Computed values

Al<sub>4</sub>CuIr<sub>3</sub> [I4/mmm], I4/mmm atomic arrangement with 50% mixed pairs | DFT-PBEsol | ΔH<sub>f</sub>: -0.75 eV atom⁻¹
Be<sub>2</sub>Si<sub>2</sub>P<sub>3</sub>As [Pm], P1 atomic arrangement with 50% mixed pairs | DFT-HSE06 | crystallographic density D<sub>x</sub>: 2.947 g/cm^3 | nearest-neighbor distance averaged over all atoms: 2.188 Å | cell parameter a: 6.296 Å | lattice constant b: 7.286 Å | lattice constant c: 6.309 Å | interaxial angle β in the conventional cell: 109.5 °
Sn<sub>6</sub>Ge<sub>7</sub>Pb<sub>3</sub> [Pm], at a pressure of 1 GPa | PET-OMAD-S (machine-learned potential) | volume per atom: 29.8 Å³ per atom
CrFe3Se4 [P-43m] | OFR2 (remark: doubtful) | ΔH<sub>f</sub>: -0.25 eV atom⁻¹
AgH4WNSe4 [I-4], on the lattice of AgH4WNS4 | rev-vdW-DF2 | strong optical absorption onset E<sub>onset</sub> at 10 μm⁻¹: 1.375 eV | reflectance at 589 nm: 30.95 % | n at 589 nm: 2.929 | extinction coefficient at 589 nm: 1.237 | n at 193 nm: 1.925 | extinction coefficient at 193 nm: 1.390
AlIn<sub>2</sub>N<sub>2</sub>Sb [P3m1] | DFT-HSE06 (remark: doubtful) | average DOS within approximately ±0.4 eV of the Fermi level: 0.119 states/eV per atom
Ga<sub>4</sub>HgAs<sub>4</sub>Se [R3m], +3.6% [1-100] uniaxial strain | DFT-HSE06 | calculated direct gap E<sub>g</sub>,dir: 0.756 eV | E<sub>strain</sub>: 9.498 meV/atom | uniaxial stress (tension positive): 3.629 GPa
MgPbZn2Se2S2 [Cm] | DFT-r2SCAN (remark: without LO-TO splitting) | top zone-centre optical mode: 322 1/cm
In<sub>5</sub>As<sub>3</sub>S<sub>3</sub> [Pmm2] | DFT-PBEsol | strong optical absorption onset E<sub>onset</sub> at 10 μm⁻¹: 1.939 eV | reflectance at 589 nm: 34.20 % | n at 589 nm: 3.686 | extinction coefficient at 589 nm: 0.672 | n at 193 nm: 1.335 | extinction coefficient at 193 nm: 2.161
ZnInI<sub>3</sub> [C2/m] | rev-vdW-DF2 | ΔH<sub>f</sub>: -0.78 eV atom⁻¹
Al<sub>2</sub>GaAs<sub>3</sub> [P3m1], +3.6% (0001) biaxial strain | DFT-r2SCAN | electron effective mass: 0.12 mₑ
MnRbCsCl<sub>4</sub>Br<sub>2</sub> [I-4m2] | PET-OMat-S (machine-learned potential) | ΔH<sub>f</sub>: -1.54 eV atom⁻¹
PbFe<sub>5</sub> [P-3m1] | DFT-PBEsol | ΔH<sub>f</sub>: 0.24 eV atom⁻¹
In<sub>2</sub>AuPd<sub>2</sub>Co [P-4m2] | DFT-r2SCAN | cell parameter a: 3.887 Å | lattice constant c: 6.963 Å | crystallographic density D<sub>x</sub>: 11.02 g/cm^3 | nearest-neighbor distance averaged over all atoms: 2.717 Å
ZrIn<sub>4</sub>Te<sub>4</sub> [P-1] | DFT-r2SCAN | ΔH<sub>f</sub>: -0.51 eV atom⁻¹
AlZn<sub>3</sub>Sr<sub>2</sub> [P-6m2], -2% (11-20) biaxial strain | PET-OMAD-S (machine-learned potential) | volume per atom: 24.0 Å³ per atom
Al<sub>2</sub>Zn<sub>3</sub>Y [Cmmm] | DFT-r2SCAN | average DOS within approximately ±0.2 eV of the Fermi level: 0.427 states/eV per atom
Zr2PdSi2 [Immm], at 1.5 GPa | CHGNet 0.3.0 (machine-learned potential) | volume per atom: 17.0 Å³ per atom
ideal beta-cristobalite SiO<sub>2</sub>, +4.5% strain along [111], no Poisson relaxation | PBE0@PBE | calculated direct gap E<sub>g</sub>,dir: 7.660 eV [measured: unstrained SiO2 (P42/mnm): optical gap = 8.75 eV (single crystal, 290 K, optical absorption threshold)]
SnSi<sub>6</sub>C<sub>3</sub>Ge<sub>4</sub> [R3m] | SOGGA (remark: doubtful: it includes the strain energy of another functional's geometry) | ΔH<sub>f</sub>: 0.34 eV atom⁻¹
Cu<sub>4</sub>BaAs<sub>2</sub> [R-3m], +1.6% (0001) biaxial strain | DFT-PBEsol | average DOS within approximately ±0.2 eV of the Fermi level: 0.238 states/eV per atom | E<sub>strain</sub>: 4.974 meV/atom | mean in-plane stress (negative in compression): 2.981 GPa
CoCl<sub>2</sub> [Fm-3m] | optB88-vdW (remark: not the ground state) | volume per atom: 19.1 Å³ per atom [measured: CoCl2 (R-3m): volume = 21.09 Å³/atom (diffraction)]
LiFeHfSnO6 [R3], on the lattice of LiFeHfTiO6 | PBEsol+DMFT | maximum PM-phase persistent d-shell moment: 4.693 Bohr magnetons | highest instantaneous on-site magnetic moment of the d electrons: 4.721 Bohr magnetons
TiZrSe<sub>3</sub>Te [Cm], -3% (100) biaxial strain | SCAN | calculated energy band gap: 0.00 eV
A15 SnV<sub>3</sub>, -1.2% [111] uniaxial strain | PET-MAD-S 1.6 (machine-learned potential) | volume per atom: 14.9 Å³ per atom [measured: unstrained SnV3 (Pm-3n): volume = 15.39 Å³/atom (diffraction)]
HfVCoSi2 [I-4m2] | DFT (LDA) | average DOS within approximately ±0.2 eV of the Fermi level: 1.196 states/eV per atom | largest atomic spin magnetic moment: 0.000 Bohr magnetons
MnCdS<sub>2</sub> [Cm] | vdW-DF-cx+U | largest atomic spin magnetic moment: 4.550 Bohr magnetons
KCs<sub>2</sub>HS<sub>2</sub>O<sub>8</sub> [C2/m], using the Cs<sub>2</sub>KHSe<sub>2</sub>O<sub>8</sub> cell parameters | GW (G₀W₀@HSE06) | calculated direct gap E<sub>g</sub>,dir: 8.473 eV
AlVO4 [Cmcm] | G0W0+BSE | lowest direct exciton binding energy: 1.222 eV | first bright exciton energy E<sub>X</sub>: 4.276 eV | refractive index at 589 nm including excitonic effects: 2.059
Ga<sub>2</sub>RhHf<sub>6</sub> [P-62m] | SevenNet-0 (machine-learned potential) | lowest Γ-point phonon frequency excluding acoustic modes (imaginary reported as negative): 46.41 1/cm
Ir<sub>2</sub>ScHf [Pm-3m] | MACE-MPA-0 (machine-learned potential) | Hill-averaged shear modulus G<sub>H</sub>: 33.33 GPa | Hill-averaged Young's modulus: 93.70 GPa | highest Gamma-point phonon wavenumber of the calculated cell: 266.2 1/cm | total energy with respect to the Fm-3m-ordered phase: -1.222 meV/atom | ν (Hill average): 0.406
AlSc<sub>5</sub>ZrAs<sub>2</sub> [Amm2] | OFR2 | average DOS within approximately ±0.2 eV of the Fermi level: 1.137 states/eV per atom